Simulation summary

## FeO(OH) (R3m)
r²SCAN results
mean atomic volume: 9.1 Å³ per atom
lab value: FeO(OH) (Cmc21): volume 9.32 Å³/atom (diffraction)

## Si9C6N4 (Cm)
PBE results
mean atomic volume: 10.7 Å³ per atom

## AgClF4 (I4/mcm)
r²SCAN results
mean atomic volume: 14.2 Å³ per atom

## LaCoAl4 (Pmma)
PBE results
mean atomic volume: 18.3 Å³ per atom
lab value: volume 18.40 Å³/atom (diffraction)

## MnMoN2 (Pbcm)
r²SCAN results
mean atomic volume: 10.0 Å³ per atom

## Ti2MnAl (F-43m)
PBEsol results
mean atomic volume: 14.5 Å³ per atom

## SrMo2O7 (C2)
r²SCAN results
mean atomic volume: 20.7 Å³ per atom

## CsTe2O6 (R-3m)
PBE results
mean atomic volume: 16.4 Å³ per atom
lab value: volume 15.51 Å³/atom (110 K, diffraction)

## RbVF3 (P6_3/mmc)
r2SCAN+rVV10 results
mean atomic volume: 15.6 Å³ per atom
lab value: RbVF3 (Pm-3m): volume 14.63 Å³/atom (diffraction)

## Sc2InCl5F2 (P2/m)
r2SCAN+rVV10 results
mean atomic volume: 26.1 Å³ per atom

## Zr2FeNiSb2 (I-42d)
r2SCAN+rVV10 results
mean atomic volume: 18.6 Å³ per atom

## Ag3PO4 (C2)
r²SCAN results
mean atomic volume: 13.6 Å³ per atom
lab value: Ag3PO4 (P-43n): volume 13.68 Å³/atom (diffraction)

## post-spinel Mn3O4
r2SCAN+U results
mean atomic volume: 10.2 Å³ per atom
lab value: Mn3O4 (I41/amd): volume 11.16 Å³/atom (diffraction)

## KTlCl4 (I4_1/a)
r2SCAN+rVV10 results
mean atomic volume: 29.5 Å³ per atom
lab value: volume 30.33 Å³/atom (diffraction)

## Cs3CoBr5 (I4/mcm)
r2SCAN+U+rVV10 results
mean atomic volume: 37.7 Å³ per atom
lab value: volume 37.39 Å³/atom (diffraction)

## Rh4Pt2BeAl6 (R-3m)
r²SCAN results
mean atomic volume: 13.8 Å³ per atom

## Sc2MgSi2 (P4/mbm)
r²SCAN results
mean atomic volume: 18.6 Å³ per atom

## Cr7Se9Br3 (Cm)
r²SCAN results
mean atomic volume: 22.2 Å³ per atom

## H5P3O10 (Cm), without spin polarization
r2SCAN+rVV10 results
mean atomic volume: 9.8 Å³ per atom

## NaAgAs2S4 (P1)
r²SCAN results
mean atomic volume: 22.1 Å³ per atom

## SrLa3FeN4 (P4/nmm)
r²SCAN results
mean atomic volume: 18.3 Å³ per atom

## RbAuBr3 (C2/m)
r²SCAN results
mean atomic volume: 34.0 Å³ per atom
lab value: volume 33.93 Å³/atom (diffraction)

## GdW2O7(OH) (Pc)
r2SCAN+U results
mean atomic volume: 12.7 Å³ per atom

## LiAlGeO4 (Imma)
r²SCAN results
mean atomic volume: 9.3 Å³ per atom
lab value: LiAlGeO4 (R-3): volume 11.98 Å³/atom (diffraction)